Computed values

When Cl at the Se position in a sheet of MoSSe (25% Cl) is calculated with DFT-LDA (remark: doubtful), the vacuum work function is 4.20 eV.

We ran DFT (PBE) on the (010) surface of Ru2PSb (Pmn21) (19.4 Å film) and found that its vacuum work function is 4.35 eV.

When the (0001) surface of alpha-Ti (P63/mmc) (4.6 Å film) is calculated with DFT (PBEsol), the vacuum work function is 3.78 eV. As measured, it has a work function of 4.45 eV ((0001) face).

We ran DFT (PBEsol) on a sheet of Zr3Te4S2 and found that its vacuum work function is 5.03 eV.

We ran r2SCAN meta-GGA on the C14 Mg$_{2}$Y (10$\bar{1}$0) surface (P6$_{3}$/mmc) (15.6 Å film) and found that its vacuum work function is 3.41 eV.

We ran r2SCAN meta-GGA on the ordered W$_{0.5}$Mo$_{0.5}$Si$_{2}$ (100) surface (C2/m) (4.1 Å film) and found that its vacuum work function is 4.75 eV.

We ran DFT (PBEsol) on an isolated sheet of ZrSnS$_{2}$Te$_{2}$ (remark: doubtful) and found that its vacuum work function is 4.99 eV.

When the NbWCN (010) surface (Cm) (7.3 Å film) is calculated with DFT-LDA, the vacuum work function is 4.53 eV.

When the GaAl$_{2}$N$_{2}$As (100) surface (I$\bar{4}$m2) (10.1 Å film) is calculated with r2SCAN meta-GGA, the vacuum work function is 3.55 eV.

We ran DFT (PBEsol) on the (11-20) surface of WC-type VN (P-6m2) (6.8 Å film) and found that its vacuum work function is 4.15 eV. In the lab, VN (Fm-3m) shows a work function of 3.56 eV.

When the (001) surface of Ni3In2Bi2 (C2/m) (15.4 Å film) is calculated with DFT (PBEsol), the vacuum work function is 3.97 eV.

We ran r2SCAN meta-GGA on the (110) surface of HfTiGe2Si2 (F222) (10.9 Å film) and found that its vacuum work function is 3.99 eV.

When the FeCoNi (100) surface (I4mm) (3.7 Å film) is calculated with DFT (PBEsol), the vacuum work function is 4.44 eV.

When the diiron nitride (001) surface (Pbcn) (4.7 Å film) is calculated with DFT (PBE), the vacuum work function is 3.94 eV.

We ran DFT (PBEsol) on the Hf$_{2}$CN (010) surface (Pmmn) (4.6 Å film) and found that its vacuum work function is 2.64 eV.

We ran DFT (PBEsol) on the TiAu$_{4}$ (110) surface (I4/m) (9.1 Å film) and found that its vacuum work function is 5.04 eV.

We ran DFT (PBEsol) on the Y$_{3}$Ru (010) surface (Pnma) (13.6 Å film) and found that its vacuum work function is 2.77 eV.

We ran DFT (PBEsol) on the L12 Pd$_{3}$Fe (111) surface (8.8 Å film) and found that its vacuum work function is 5.11 eV.

We ran DFT (PBEsol) on a slab model of the (110) surface of boron arsenide (about 14 Å thick, with P for the outermost As) and found that its vacuum work function is 5.11 eV.

When the ThCu$_{2}$Si$_{2}$ (100) surface (P4/nmm) (8.2 Å film) is calculated with r2SCAN+SOC, the vacuum work function is 4.10 eV.

We ran DFT (PBEsol) on a slab model of the (100) surface of ordered NiGe$_{0.5}$Si$_{0.5}$ (about 9 Å thick, with Pt for the outermost Ge) and found that its vacuum work function is 5.16 eV.

When the L12 HfIr$_{3}$ (111) surface (9.1 Å film) is calculated with DFT (PBEsol), the vacuum work function is 4.93 eV.

When a sheet of NbSSe (Pm) (2 layers) is calculated with PBE+D3(BJ), the vacuum work function is 5.82 eV.

We ran rev-vdW-DF2 on the (001) surface of MgCuAl2 (Cmcm) (7.0 Å film) and found that its vacuum work function is 4.08 eV.